## CrTiNa2Te4 (P2/m)
MACE-MPA-0 (machine-learned potential) results
remark: without LO-TO splitting
maximum zone-center phonon frequency (no LO-TO splitting): 201 cm-1

## ScIrGa2 (Cmcm), at 6 GPa
HISS results
remark: without LO-TO splitting
maximum zone-center phonon frequency (no LO-TO splitting): 258 cm-1

## ZnK2Te2 (Ibam)
DFT-r2SCAN results
remark: without LO-TO splitting
maximum zone-center phonon frequency (no LO-TO splitting): 186 cm-1

## Zn3Cd4S6Se (R3m), +1% (0001) biaxial strain
DFT-PBEsol results
remark: without LO-TO splitting
maximum zone-center phonon frequency (no LO-TO splitting): 327 cm-1

## Ag4NaCl5 (I4/mmm)
DFT-HSE06 results
remark: without LO-TO splitting
maximum zone-center phonon frequency (no LO-TO splitting): 191 cm-1

## PtTa (Pmma), under uniaxial strain of +1% in the [001] direction
EAM (force field) results
remark: doubtful: it relaxed to a cell whose proportions differ from the given one's by over 8%; without LO-TO splitting
maximum zone-center phonon frequency (no LO-TO splitting): 162 cm-1

## Al3As2Sb (Imm2)
MACE-MPA-0+D3(BJ) (machine-learned potential) results
remark: without LO-TO splitting
maximum zone-center phonon frequency (no LO-TO splitting): 343 cm-1

## GeSi2 (P-3m1), +3% (0001) biaxial strain
DFT-r2SCAN results
remark: without LO-TO splitting
maximum zone-center phonon frequency (no LO-TO splitting): 474 cm-1

## BaS2 (Immm), +3.6% biaxial strain in the (010) plane, other dimensions held
DFT-r2SCAN results
remark: without LO-TO splitting
maximum zone-center phonon frequency (no LO-TO splitting): 482 cm-1
measured: BaS2 (C2/c): highest zone-centre phonon = 474 cm⁻¹ (nanostructure, Raman)

## NiSr2BaO4 (C2/c), under an applied pressure of 2.5 GPa
DFT-PBEsol results
remark: without LO-TO splitting
maximum zone-center phonon frequency (no LO-TO splitting): 635 cm-1

## B2 MnNi (Pm-3m), under uniaxial strain of +3% in the [111] direction
DFT-PBEsol results
remark: without LO-TO splitting
maximum zone-center phonon frequency (no LO-TO splitting): 261 cm-1

## Pb3Ge2Se2Te3 (R3m)
DFT-PBEsol results
remark: without LO-TO splitting
maximum zone-center phonon frequency (no LO-TO splitting): 159 cm-1

## PtCo3N (Pm-3m), -1% (001) biaxial strain
DFT-r2SCAN results
remark: without LO-TO splitting
maximum zone-center phonon frequency (no LO-TO splitting): 641 cm-1

## Y2Mn2Ga (Cmmm)
HSEsol results
remark: without LO-TO splitting
maximum zone-center phonon frequency (no LO-TO splitting): 328 cm-1

## Ga2Mg3O6 (R3m), -2.4% (0001) biaxial strain
DFT-r2SCAN results
remark: without LO-TO splitting
maximum zone-center phonon frequency (no LO-TO splitting): 732 cm-1

## CuPdScGe2 (I-4m2)
DFT-HSE06 results
remark: without LO-TO splitting
maximum zone-center phonon frequency (no LO-TO splitting): 305 cm-1

## TaP (tantalum phosphide) (Pnma)
GAM results
remark: doubtful: it relaxed to a cell whose proportions differ from the given one's by over 8%; without LO-TO splitting
maximum zone-center phonon frequency (no LO-TO splitting): 425 cm-1
measured: TaP (I41md): highest zone-centre phonon = 411 cm⁻¹ (single crystal, Raman at room temperature)

## CoB (cobalt monoboride) (Pnma), -1.5% (010) biaxial strain
DFT-HSE06 results
remark: without LO-TO splitting
maximum zone-center phonon frequency (no LO-TO splitting): 703 cm-1

## KAlO2 (potassium aluminate) (P41212)
DFT-PBEsol results
remark: without LO-TO splitting
maximum zone-center phonon frequency (no LO-TO splitting): 890 cm-1

## BiBaKI6 (P312)
WC results
remark: without LO-TO splitting
maximum zone-center phonon frequency (no LO-TO splitting): 123 cm-1

## TiSi2-type Al2Ru, -0.5% (100) biaxial strain
rev-vdW-DF2 results
remark: without LO-TO splitting
maximum zone-center phonon frequency (no LO-TO splitting): 461 cm-1

## NbZr3N4 (Pm-3m)
PET-OMAD-S (machine-learned potential) results
remark: without LO-TO splitting
maximum zone-center phonon frequency (no LO-TO splitting): 502 cm-1

## In4S3SeTe2 (R3m), using the Sb4S3SeTe2 cell parameters
rVV10 results
remark: without LO-TO splitting
maximum zone-center phonon frequency (no LO-TO splitting): 229 cm-1

## YHBr2 (P63/mmc), -1.2% biaxial strain in the (0001) plane
rVV10 results
remark: without LO-TO splitting
maximum zone-center phonon frequency (no LO-TO splitting): 1144 cm-1

## Ge3HfO8 (Cmmm)
DFT-PBEsol results
remark: without LO-TO splitting
maximum zone-center phonon frequency (no LO-TO splitting): 823 cm-1

## Cs2ZrCl6 (cesium zirconium chloride) (P-3m1), uniaxially strained by +1.5% along [1-100], zero transverse strain
HSE12+SOC results
remark: without LO-TO splitting
maximum zone-center phonon frequency (no LO-TO splitting): 322 cm-1

## 2H-niobium disulfide, ε_biax = +2.4% in the (0001) plane, all other strains zero
BEEF-vdW results
remark: without LO-TO splitting
maximum zone-center phonon frequency (no LO-TO splitting): 365 cm-1
measured: unstrained NbS2 (3-layer polytype, R3m): highest zone-centre phonon = 450 cm⁻¹ (Raman spectroscopy)

## AgTeF6 (Fm-3m)
DFT (LDA) results
remark: without LO-TO splitting
maximum zone-center phonon frequency (no LO-TO splitting): 488 cm-1

## CrVMoTaC2 (P4mm), under uniaxial strain of -2% in the [110] direction
DFT-PBEsol results
remark: without LO-TO splitting
maximum zone-center phonon frequency (no LO-TO splitting): 705 cm-1

## Hf3NbBi2P2 (P3m1), on the lattice of Hf3ZrBi2P2
DFT-r2SCAN results
remark: without LO-TO splitting
maximum zone-center phonon frequency (no LO-TO splitting): 376 cm-1

## AuGaSe2 (P1)
rVV10 results
remark: without LO-TO splitting
maximum zone-center phonon frequency (no LO-TO splitting): 257 cm-1

## Sr6AsN (C2/m)
DFT-r2SCAN results
remark: without LO-TO splitting
maximum zone-center phonon frequency (no LO-TO splitting): 268 cm-1